Calculated properties

## Ti$_2$GaC (space group R-3m, rhombohedral), (11-20) facet, 7.6-Å-thick slab
r2SCAN+SOC results
density of states within about 0.2 eV of the Fermi energy: 0.648 states/eV per atom

## Sc$_3$ZnAl$_2$ (space group P4/mmm, tetragonal), (110) facet, 9.3-Å-thick slab
N12 results
density of states within about 0.2 eV of the Fermi energy: 0.780 states/eV per atom

## MnNi$_2$Al$_3$ (space group P4/mmm, tetragonal), (110) facet, 5.9-Å-thick slab
optPBE-vdW results
density of states within about 0.2 eV of the Fermi energy: 0.633 states/eV per atom
DOS spin polarization near E$_F$: -10.64 %
highest spin magnetic moment among all atomic sites: 2.780 Bohr magnetons

## Mg$_4$In$_4$Sn (space group I4/mmm, tetragonal), (001) facet, 6.6-Å-thick slab
HSEsol results
remark: doubtful
density of states within about 0.2 eV of the Fermi energy: 0.397 states/eV per atom

## Sn$_3$Si$_4$ (space group C2/m, monoclinic), neutral native tin interstitial, supercell of 42 atoms
r2SCAN+SOC results
remark: doubtful: the cell, or its vacuum, may be too small for this result
density of states within about 0.4 eV of the Fermi energy: 0.129 states/eV per atom

## Pd2Au8Al (space group C2/m)
r2SCAN meta-GGA results
average volume per atom: 16.7 Å3/atom

## ZrTiAs$_2$ (space group P6$_3$mc, hexagonal), (11-20) facet, 9.2-Å-thick slab
r2SCAN meta-GGA results
electron work function: 4.07 eV

## HgZn$_3$S$_3$Te (space group P3m1, trigonal), selenium substitutional on tellurium, sublattice concentration 1/4
HSE06 hybrid DFT results
computed max. energy gap near E$_F$: 0.981 eV
computed energy gap between occupied and unoccupied states: 0.981 eV

## LaPd$_2$Ga (space group P6$_3$/mmc, hexagonal)
HSE06 hybrid DFT results
computed band gap E$_g$: 0.00 eV

## Fe$_{13}$Co$_3$ (space group P4/mmm, tetragonal), neutral antisite iron on the cobalt sublattice (site 1 of 3), supercell of 32 atoms
DFT (PBEsol) results
density of states within about 0.4 eV of the Fermi energy: 0.837 states/eV per atom
DOS spin polarization near E$_F$: 20.12 %
net spin magnetic moment per cell: 71.57 Bohr magnetons
highest spin magnetic moment among all atomic sites: 2.477 Bohr magnetons

## Sc3NiZn2 (space group Cmmm), (010) surface, 6.9 Å film
MACE-MPA-0 (machine-learned potential) results
surface energy γ: 1.23 J m-2

## FeIr4Co3 (space group I4/mmm), neutral Fe-on-Ir antisite, 32-atom cell
DFT (PBEsol) results
remark: doubtful
net spin magnetic moment per cell: 18.74 Bohr magnetons

## δ-chromium
r2SCAN+rVV10 results
density of states within about 0.4 eV of the Fermi energy: 0.715 states/eV per atom

## hexagonal GaTe (space group P63/mmc), C substituting for Ga, 1 in 16
r2SCAN+D3(BJ) results
density of states within about 0.4 eV of the Fermi energy: 0.086 states/eV per atom

## WCr, (001) film, about 12 Å thick, with Ta for the outermost W
DFT (PBEsol) results
electron work function: 4.40 eV

## ReO3-type tungsten trioxide
r2SCAN meta-GGA results
average volume per atom: 13.8 Å3/atom
measured: WO3 (P21/c): volume = 13.24 Å³/atom (diffraction)